At the hybrid DFT (HSE06) level, the Nb1 O3 Sr1(11-20) surface [#167] (8.5 Å film) shows a computed bandgap of 0.0 eV.

According to rVV10, ordered HfSe0.5S1.5 [#6] has a computed bandgap of 0.7 eV.

When YSi2 (phase not stated) is measured, the band gap is 0 eV (metallic, no gap). According to DFT (r2SCAN), ThSi2-type yttrium disilicide has a computed bandgap of 0.0 eV.

At the BLYP level, the In2 Pt2 Sr1(110) surface [#12] (12.1 Å film) shows a computed bandgap of 0.0 eV.

At the HSE12+SOC level, Cd1 Pb3 S4 [#44] shows a computed bandgap of 1.3 eV.

At the hybrid DFT (HSE06) level, In1 Pd2 [#62] shows a computed bandgap of 0.0 eV.

According to PBE0-1/3, ordered Sn0.5Si0.5AsS [#1] has a computed bandgap of 2.9 eV.

At the HSE03 level, the Al2 Se1 Si1(110) surface [#122] (4.0 Å film) shows a computed bandgap of 1.7 eV.

At the DFT-PBEsol level, the (11-20) surface of KRhTe2 [R3m] (4.1 Å film) shows a computed bandgap of 0.0 eV.

At the HISS level, Ga1 Hf3 N1 [#63] shows a computed bandgap of 0.0 eV.

According to hybrid DFT (HSE06), Ba4CoNi3Ga8 [Cm] has a computed bandgap of 0.0 eV.

At the DFT (r2SCAN) level, Ir4MgZnAl2 [I4/mmm] shows a computed bandgap of 0.0 eV.

At the DFT-PBEsol level, the Ge1 Mo1 O2(11-20) surface [#166] (4.2 Å film) shows a computed bandgap of 0.0 eV.

At the HSEsol level, a (001)-cut slab of Au1 Cu2 Pd2 (about 9 Å thick ({110} on the underlying tetragonal axes), with Pt for the outermost Pd) shows a computed bandgap of 0.0 eV.

At the DFT-PBEsol level, the As1 Br6 K1 Li2(11-20) surface [#148] (13.4 Å film) shows a computed bandgap of 2.7 eV.

According to DFT-PBEsol, the trirutile WV2O6(001) surface (17.2 Å film) has a computed bandgap of 0.0 eV.

At the DFT-PBEsol level, the Al1 Mg3 Zn1(110) surface [#12] (4.2 Å film) shows a computed bandgap of 0.0 eV.

In the lab, bulk ZrNi2Ga (Fm-3m) shows a band gap of 0 eV (a metal, no gap). According to hybrid DFT (HSE06), the Heusler ZrNi2Ga(110) surface (10.7 Å film) has a computed bandgap of 0.0 eV.

According to hybrid DFT (HSE06), the (11-20) surface of SrCaAu2Zn2 [P-3m1] (11.3 Å film) has a computed bandgap of 0.0 eV.

According to DFT (LDA), the (010) surface of In4AlP4Sb [Imm2] (8.4 Å film) has a computed bandgap of 0.6 eV.

According to WC, Mg1 Pt2 Si2 [#12] has a computed bandgap of 0.0 eV.

At the DFT-PBEsol level, the Bi2 Ni1 O6(001) surface [#136] (14.7 Å film) shows a computed bandgap of 0.0 eV.

At the hybrid DFT (HSE06) level, NbAlCo2 [I-4m2] shows a computed bandgap of 0.0 eV.

According to r2SCAN+SOC, the Ag2 Al1 Pd2(110) surface [#139] (6.1 Å film) has a computed bandgap of 0.0 eV.